First-principles data

| Formula | Symmetry | Case | Functional | Remark | Result | measured |
|---|---|---|---|---|---|---|
| rhombohedral WS2 | - | two-dimensional (2D) nanosheet, N = 3 layers | GGA-PBEsol | doubtful | electron affinity χ 4.09 eV | - |
| PbBi | P4/mmm, #123 | (110) surface plane, 10.0 Å thick film | r²SCAN+SOC | - | surface formation energy 0.30 J/m^2 | - |
| Mg6S5Se | P3m1, #156 | As_{Se}, substituted fraction x = 1/4 | LDA | - | substitution energy E_sub 2.83 eV | - |
| Y4O4TeSe | Cmmm | - | MACE-MPA-0 (machine-learned potential) | - | arithmetic mean of the Voigt and Reuss shear moduli 23.38 GPa; Young's modulus (Voigt–Reuss–Hill average) 63.22 GPa; maximum zone-centre vibrational frequency of the computational cell 556.4 cm^-1; polycrystalline Poisson's ratio ν (Hill average) 0.352; vL (polycrystal) 4.279 km/s; vt (polycrystal) 2.045 km/s | - |
| MnCrGa2 | Fm-3m, #225 | - | PET-OMat-S (machine-learned potential) | - | volume per atom 13.6 A^3/atom | - |
| zinc-blende GaAs | F-43m, #216 | - | GGA-PBEsol | doubtful: the gap is so narrow that the bands may be crossed or inverted | computed energy band gap 0.02 eV | band gap = 1.43 eV (sphalerite, at Γ) |
| ordered Ga1.5Al0.5NAs | Cmm2, #35 | V_{N}^0, supercell size: 32 atoms, reference: pure elements | GGA-PBEsol | - | E_f 1.59 eV | - |
| ordered Sc0.75Al0.25N | C2/m, #12 | V_{Sc}^0 (site 1 of 2), supercell size: 32 atoms, reference: pure elements | SevenNet-l3i5 (machine-learned potential) | - | E_f 7.33 eV | - |
| ordered Hf0.5Ti0.5Ge | Amm2, #38 | (010) surface plane, 5.7 Å thick film | GGA-PBEsol | - | surface formation energy 1.80 J/m^2 | - |
| δ-AuSn | - | - | SevenNet-l3i5 (machine-learned potential) | - | ΔEf -0.19 eV atom⁻¹ | formation enthalpy = -30.5 kJ/mol, or -0.158 eV/atom (hexagonal, 298 K) |
| Sn3GeC4 | - | sheet | SCAN | - | valence band maximum below the vacuum level 4.77 eV | - |
| Sn3Pb5S2Se2Te4 | P1, #1 | - | MACE-MPA-0 (machine-learned potential) | - | ΔEf -0.43 eV atom⁻¹ | - |
| W3TeS5 | Cm, #8 | - | rev-vdW-DF2 | - | conduction-band effective mass 0.57 m0 | - |
| α-Bi2SeO5 | Aem2 | neutral O vacancy (site 1 of 6), 32-atom cell, from the pure elements | rVV10 | - | E_f 2.58 eV | - |
| ordered W0.5Mo0.5Si2 | C2/m, #12 | (100) surface plane, 7.8 Å thick film | GGA-PBEsol | - | surface formation energy 2.67 J/m^2 | - |
| TaNbN2 | C2 | - | GGA-PBE | - | mean nearest-neighbour (NN) distance of nitrogen for a coordination number of 6 2.239 angstrom | - |
| enargite-type Cu3PS4 | - | H_{i}^0, supercell size: 32 atoms | r²SCAN+rVV10 | doubtful: the moment doesn't fit the electron count, so bands are partly filled on this k-mesh | total magnetic moment per cell 0.852 Bohr magnetons; highest spin moment of any atom 0.135 Bohr magnetons | - |
| ordered Zr0.5Ti0.5Si | P2_1/m, #11 | (010) surface plane, 7.4 Å thick film | r²SCAN | - | density of states within about 0.2 eV of the Fermi energy 0.510 states/eV per atom | - |
| ScV4N5 | P4/mmm, #123 | (101) surface plane, 11.3 Å thick film | GGA-PBE | doubtful: the cells may differ in a second way, such as a distortion that only some of them made, so their differences needn't come from the stated change | surface formation energy -0.02 J/m^2 | - |
| Li2MgBi | P4/mmm, #123 | - | PET-OMat-S (machine-learned potential) | - | compression modulus 31 GPa | - |
| Li2ClBr | P3m1 | (11-20) surface, 4.0 Å film | GGA-PBEsol | - | electron affinity χ 1.93 eV | - |
| NiCoO2 | R-3m, #166 | - | GGA-PBEsol | - | cell length a 2.780 angstrom; unit-cell parameter c 16.69 angstrom; D_calc 6.671 g/cc; mean nearest-neighbour distance 1.820 angstrom; minimum interatomic distance 1.800 angstrom | - |
| ordered Al0.5In0.25Ga0.25As0.5Sb0.5 | Pmm2, #25 | - | PBE+D3(BJ) | doubtful: it includes the strain energy of another functional's geometry | ΔEf -0.17 eV atom⁻¹ | - |
| hcp Lu | - | (0001) surface plane, 16.1 Å thick film | GGA-PBE | doubtful: it includes the strain energy of another functional's geometry | surface formation energy 1.16 J/m^2 | - |
| Cd2HgSTe2 | Imm2, #44 | (010) surface plane, 4.5 Å thick film | LDA | - | valence band maximum below the vacuum level 5.51 eV | - |
| ordered Hf0.5Zr0.25Ti0.25S2 | C2/m, #12 | - | PBE+D3(BJ) | - | mean layer spacing 5.701 angstrom | - |
| ordered Na0.5Li0.5MgF3 | Amm2, #38 | - | PET-MAD-S 1.6 (machine-learned potential) | - | ΔEf -3.51 eV atom⁻¹ | - |
| ZrO2 | Pca21 | - | LDA | - | ΔEf -3.88 eV atom⁻¹ | ZrO2 (P21/c): formation enthalpy = -1101 kJ/mol (at 298.15 K) |
| TiNb4AlC2 | P-6m2, #187 | (11-20) surface plane, 4.6 Å thick film | vdW-DF-cx | - | work function Φ 3.38 eV | - |
| SnCuO2 | P4mm, #99 | two-dimensional (2D) nanosheet, N = 2 layers | PBE+D3(BJ) | - | mean nearest-neighbour distance 2.020 angstrom; height difference Δz between the highest and lowest atoms 5.928 angstrom; mean layer spacing 4.380 angstrom | - |
| Fe3NiP2 | Pmn2_1, #31 | (100) surface plane, 7.0 Å thick film | WC | - | density of states within about 0.2 eV of the Fermi energy 0.815 states/eV per atom; spin polarization near the Fermi level -33.36 %; highest spin moment of any atom 2.500 Bohr magnetons | - |
| ordered ZnS0.5Se0.25Te0.25 | Cm, #8 | - | GGA-PBE | - | lowest q = 0 optical phonon frequency ν_opt (minus sign if imaginary) 51.52 cm^-1 | - |